{"formula": "Mg2Pd", "sg": "#140", "xc": "PET-OMat-S (machine-learned potential)", "Hill shear modulus [GPa]": 25.27, "Young's modulus (Voigt–Reuss–Hill average) [GPa]": 66.21, "elastic stiffness constant C11 [GPa]": 82.13, "elastic stiffness constant C12 [GPa]": 61.81, "elastic stiffness constant C13 [GPa]": 28.02, "elastic stiffness constant C33 [GPa]": 123.6}
{"formula": "In2GaP2As", "sg": "#8", "case": "neutral As(In) defect (next to 1 As and 3 P), 36-atom cell, from the pure elements", "xc": "AM05", "remark": "doubtful: it includes the strain energy of another functional's geometry", "formation enthalpy [eV]": 1.85}
{"formula": "chalcopyrite AgGaSe2", "sg": "I-42d", "case": "Cl substituting for Se, 1 in 16", "observed": "undoped AgGaSe2 (I-42d): band gap = 1.8 eV (powder, optical band gap)", "xc": "HSE06", "theoretical largest gap near E_F [eV]": 1.247, "theoretical electronic gap between occupied and empty levels [eV]": 0.000}
{"formula": "FeIrB", "case": "(100) film, about 8 Å thick (on the ordered crystal's own axes), with Ru for the outermost Fe", "xc": "HSE06", "mean density of states in a window of roughly ±0.2 eV centred on E_F [states/eV per atom]": 0.276, "spin polarization near the Fermi level [%]": -5.73, "largest atomic spin magnetic moment [μ_B]": 3.227}